First-principles data

We ran PET-OMat-S (machine-learned potential) on Zr₂AuZn (Pmmm, #47) and found that its V/N is 19 Å3/atom.
We ran DFT-r2SCAN on CdIn₂GeSb₄ (I-42m, #121) and found that its V/N is 33 Å3/atom.
Measurements on SbF3 (Ama2) find a volume of 16.76 Å³/atom (diffraction). We ran HSE06+D3 on SbF₃ (Swarts reagent) (Ama2, #40) and found that its V/N is 17 Å3/atom.
We ran DFT-PBEsol on InGaAl₄P₂As₄ (Cm, #8) and found that its V/N is 23 Å3/atom.
When ThCr2Si2-type ScCo₂Si₂ is calculated with DFT (LDA), the V/N is 13 Å3/atom.
We ran PET-MAD-S 1.6+D3(BJ) (machine-learned potential) on Li4HF3 (Pm-3m) and found that its V/N is 8 Å3/atom.
We ran PET-OMAD-S+D3(BJ) (machine-learned potential) on Cd2Zn4Se4STe (P1) and found that its V/N is 24 Å3/atom.
Experiment gives CoHf (Pm-3m) a volume of 15.84 Å³/atom (diffraction). We ran MACE-MPA-0 (machine-learned potential) on CsCl-type CoHf (remark: not the ground state) and found that its V/N is 16 Å3/atom.
Experiment gives K2PtF6 (P-3m1) a volume of 14.81 Å³/atom (diffraction). When K2PtF6 (Fm-3m) is calculated with DFT-PBEsol, the V/N is 16 Å3/atom.
When Ca₄Pd₄ZnAg (C2/m, #12) is calculated with PET-OMAD-S (machine-learned potential), the V/N is 21 Å3/atom.
When KLiZnTe₂ (I-4m2, #119) is calculated with SOGGA, the V/N is 27 Å3/atom.
When Mg₃Sc₄Al (P4/mmm, #123) is calculated with DFT-HSE06, the V/N is 22 Å3/atom.